DFT results

Q: What does HSE03 give for HfO8Ti2Zr (space group No. 21)?
A: The calculated band gap is 3.55 eV.

Q: What does HSE06 give for GaInS3 (space group No. 161)?
A: The calculated widest gap near the Fermi level is 1.113 eV and the calculated gap between filled and empty levels is 1.113 eV.
Experimentally, GaInS3 (P61) has a band gap of 2.73 eV (imaging spectroscopic ellipsometry).